| Crystal | Space group | Functional | Volume [Å³ per atom] | measured |
|---|---|---|---|---|
| monoclinic GaIrO5Ti | Cc | r²SCAN+U | 10.5 | - |
| cubic IrV3 | Fm-3m | DFT (r2SCAN) | 13.4 | IrV3 (Pm-3n): volume = 13.70 Å³/atom (diffraction) |
| TiTaN3 | C2/m | DFT (r2SCAN) | 12.3 | - |
| Zn3HfPN5 | P21/c | r²SCAN+rVV10 | 11.2 | - |
| orthorhombic MgRu5 | Cmcm | DFT (r2SCAN) | 14.5 | - |
| orthorhombic Ba2GeP4Si | Pbca | DFT (r2SCAN) | 25.4 | - |
| hexagonal CuLa3O5 | P63/mmc | DFT (r2SCAN) | 17.2 | - |
| α-Bi2O3 | - | DFT (r2SCAN) | 16.7 | volume = 16.47 Å³/atom (diffraction) |
| Fe2O3 | Cmc21 | r²SCAN+U | 15.9 | Fe2O3 (R-3c): volume = 10.06 Å³/atom (diffraction) |
| cubic BaNaO6OsRe | F-43m | hybrid DFT (HSE06) | 12.2 | - |
| monoclinic Ag4PtSe3 | C2/c | r²SCAN+rVV10 | 20.1 | - |
| tetragonal Be32C26Mg2Ta7V2 | P4/mmm | DFT (PBEsol) | 8.0 | - |
| monoclinic FeLa2N3SiTi | P21/m | DFT (r2SCAN) | 15.8 | - |
| Sr3PtN2S2 | P-4m2 | DFT (r2SCAN) | 21.0 | - |
| rhombohedral AlCaNbO6Sr | R3 | DFT (r2SCAN) | 11.5 | - |
| orthorhombic AlO5Sr2Y | Pnma | DFT (r2SCAN) | 15.1 | - |
| monoclinic O2Zn3 | Cm | DFT (r2SCAN) | 12.5 | - |
| V2AsSe | P-6m2 | r²SCAN+rVV10 | 17.3 | - |
| monoclinic O6Sn2Ta | P21/c | r²SCAN+rVV10 | 12.4 | - |
| monoclinic C3CrO6 | C2/c | r²SCAN+U+rVV10 | 13.2 | - |
| tetragonal O5V2 | P4/nmm | r²SCAN+U+rVV10 | 12.6 | O5V2 (Pmmn): volume = 12.80 Å³/atom (292 K, diffraction) |
| monoclinic AgIn2Y2 | P21/m | DFT (r2SCAN) | 25.5 | - |
| ScTi4P5 | P-3m1 | r²SCAN+rVV10 | 16.0 | - |
| MgNb2Si | Fmm2 | DFT (r2SCAN) | 17.9 | - |
| CrRuO5 | C2/c | r²SCAN+rVV10 | 12.4 | - |
| SrAu5Al2As | Pmma | DFT (r2SCAN) | 19.8 | - |
| orthorhombic Al3F7O | Pmn21 | DFT (r2SCAN) | 9.5 | - |
| monoclinic Bi3GaSe6 | Pm | r²SCAN+rVV10 | 28.9 | - |
| trigonal Al6Fe2LiPd3 | P-3m1 | DFT (r2SCAN) | 13.5 | - |
| triclinic CoP4Sr5 | P-1 | DFT (r2SCAN) | 29.9 | - |
| monoclinic P2Se6Sr | C2/m | DFT (r2SCAN) | 30.1 | - |
| CuRuO5 | P2/m | r²SCAN+rVV10 | 10.8 | - |